Calculated properties

SnO (space group Pmc21) | optB86b-vdW | mean atomic volume: 19.0 Å³ per atom; vs experimental value: SnO (P4/nmm): volume 18.13 Å³/atom (296 K, diffraction)
Na2LaI5 (space group C2/m) | r²SCAN | net magnetization: 0.00 μ_B/atom
LiCrF4 (space group Cmmm) | HSE06 | maximum atomic magnetic moment μ_max: 2.40 Bohr magnetons | μ_0M_s: 0.53 T | energy of the lowest non-ferromagnetic order relative to the ferromagnetic state: 0.0 meV per magnetic atom
CaMg4SiSb2 (space group R-3m) | r2SCAN, averaged at 300 K | mean hole effective mass mh*: 0.44 m₀
LiAgHgI4 (space group I-4) | r2SCAN+rVV10 | mean atomic volume: 35.9 Å³ per atom
NaMg2Pd2Pt (space group P4/mmm) | r²SCAN | mass density: 8.05 g/cm3 | energy relative to the most stable decomposition products: 38 meV atom⁻¹ | cohesive energy (E_coh): 3.63 eV per atom | density of states at the Fermi level: 0.22 per eV per atom
C14 HfAl2 (space group P63/mmc) | r²SCAN | mass density: 7.53 g/cm3 | energy relative to the most stable decomposition products: -50 meV atom⁻¹ | cohesive energy (E_coh): 5.03 eV per atom | density of states at the Fermi level: 0.28 per eV per atom; vs experimental value: density 7.532 g/cm³ (X-ray)
CsCdSb (space group P63/mmc) | an independent-particle absorption spectrum (r2SCAN+rVV10, shifted to HSE06's gap) | birefringence value (Δn) at λ = 589 nm: 0.938 | index of refraction at 589 nm: 3.18 | calculated energy of the absorption threshold above the fundamental gap: 0.01 eV
ZnB2O4 (space group C2) | r2SCAN+rVV10 | formation energy: -2.30 eV per atom
HfVH3 (space group P4/nmm) | r²SCAN | formation energy: -0.40 eV per atom
Sm2VO4(PO4) (space group Pc), temperature: 300 | r²SCAN | κL along c at 300 K (r2SCAN-BTE): 2.41 W/m-K
NaMgGa4 (space group P-6m2) | PBEsol, at 300 K with vibrations | V(300 K) from PBEsol including phonons: 19.47 Å³ per atom